Compound	Symmetry	Case	experimental value	Method	Remark	Result
Zn3Cd2Se3Te2	Cm	-	-	PET-OMAD-S+D3(BJ) (machine-learned potential)	-	formation energy -0.43 eV/atom
SnAu2Sb	P-6m2	-	-	OFR2	doubtful	average electron speed at the Fermi level 8.157 10⁵ m/s
GaAl2Bi3	P3m1	-	-	HSE12	-	calculated bandgap 0.00 eV
Al5Pt4Ta	P4/mmm	-	-	PET-OMat-S (machine-learned potential)	-	elastic stiffness constant C44 79.15 GPa; Poisson's ratio (Voigt–Reuss–Hill average) 0.403
NbLa2KO6	C2/m	-	-	PBEsol	doubtful	harmonic average of the effective mass of holes over crystal directions 2.417 m₀
TiCu2MgSe4	I-4	-	-	r2SCAN	doubtful	average electron effective mass 1.23 m₀
Ga8N3Sb5	P3m1	-	-	PET-OMAD-S (machine-learned potential)	-	volume per atom 21.5 A^3/atom
FeV2Si2	P4/mbm	-	-	OFR2	-	electronic density of states near the Fermi level (within about 0.2 eV) 0.630 states/eV per atom; electron spin polarization in an energy window around EF -20.68 %; maximum local spin moment 1.330 Bohr magnetons
CrPdO4	Cmmm	spins up-up-down	-	r2SCAN	doubtful	energy relative to the ferromagnetically initialized state 7.825 meV per Cr atom
Sc4GeTe3	Pm-3m	-	-	PBEsol	-	volume per atom 23.3 A^3/atom
CuAgC4N6	Amm2	+2% biaxial strain in the (001) plane	-	r2SCAN0	-	calculated bandgap 4.56 eV
Cu2MgSiS2TeSe	Cc	-	-	TM	doubtful: it includes the strain energy of another functional's geometry	formation energy -0.37 eV/atom
B2 MnNi	Pm-3m	+2% uniaxial strain along [001], other dimensions held	-	v2-sregTM	-	magnetic moment 2.24 μB per atom
CO2-III	-	-	CO2 (alpha-CO2 (cubic), Pa-3): highest zone-centre phonon = 2344 cm⁻¹ (film, 65 K, infrared transmission spectroscopy)	PET-MAD-S 1.6+D3(BJ) (machine-learned potential)	without LO-TO splitting	highest Γ-point phonon frequency 2306 cm^-1
C4H10N12O8	C2/c	at 3 GPa	-	r2SCAN+D3(BJ)	-	maximum distance from O to its first-shell neighbors 1.459 angstrom; ΔV/V0 -12.12 %
KHgCl3	Pm-3m	-	-	HSE12s	-	frequency of the lowest Γ-point optical mode (negative values denote imaginary frequencies) -45.37 cm^-1
MnCs3Cl5	I4/mcm	-	-	r2SCAN	-	elastic stiffness constant C44 10.77 GPa; maximum local spin moment 4.386 Bohr magnetons; Poisson's ratio (Voigt–Reuss–Hill average) 0.261; longitudinal wave velocity of the polycrystalline aggregate 2.678 km s⁻¹; transverse wave speed cT in a polycrystalline solid 1.522 km s⁻¹; ΘD (elastic) 153.6 K
Ag3Pt4Ir	P3m1	+1.5% biaxial strain in the (0001) plane, other dimensions held	-	PBEsol	-	average nearest-neighbor distance 2.778 angstrom; shortest center-to-vertex distance in the Ag coordination polyhedron 2.797 angstrom; maximum distance from Ag to its first-shell neighbors 2.923 angstrom
Pb3Ni2IrLa3	P-62m	-2.25% biaxial strain in the (0001) plane	-	r2SCAN	-	strain perpendicular to the (0001) plane 2.228 %
AlZr4N5	R-3m	on the lattice of Zr4CrN5	-	SOGGA	-	calculated bandgap 0.00 eV
Ni2FeRhO6	R3	R3 order with 50% unlike pairs	-	SevenNet-0 (machine-learned potential)	-	isotropic shear modulus μ (Hill approximation) 49.91 GPa; E_Hill 131.7 GPa; elastic stiffness constant C11 181.5 GPa; elastic stiffness constant C12 90.53 GPa; elastic stiffness constant C13 88.89 GPa; elastic stiffness constant C33 189.7 GPa
Pt8Co2MnFe	P-31m	-	-	HSE06	-	magnetic moment 1.22 μB per atom
Co6BSn2	P-62m	-	-	r2SCAN	doubtful	formation energy 0.14 eV/atom
SnY3Mg2	P-3m1	-	-	SevenNet-l3i5 (machine-learned potential)	-	incompressibility 48 GPa
LuTi3N4	P63/mmc	-	-	MACE-MPA-0 (machine-learned potential)	-	volume per atom 10.4 A^3/atom
InB4PSb4	I-4	-	-	PBEsol+D3	doubtful	average electron effective mass 0.35 m₀
PbB2S4	I422	-	-	r2SCAN	-	frequency of the lowest Γ-point optical mode (negative values denote imaginary frequencies) 37.93 cm^-1
TiMgF6	P-31c	-	-	r2SCAN	-	volume per atom 12.0 A^3/atom
Si5Se6	C2/m	-	-	HSE06	-	electronic density of states near the Fermi level (within about 0.4 eV) 0.288 states/eV per atom
Sc4BiS3	Pmmm	-	-	MACE-MPA-0 (machine-learned potential)	-	incompressibility 77 GPa
Fe3Pb4O8I	P4/mmm	at 3 GPa	-	PBEsol	-	electronic density of states near the Fermi level (within about 0.4 eV) 0.406 states/eV per atom; electron spin polarization in an energy window around EF -67.09 %; maximum local spin moment 3.505 Bohr magnetons
Ta2BaKO6	Fm-3m	-	-	PBEsol	-	incompressibility 201 GPa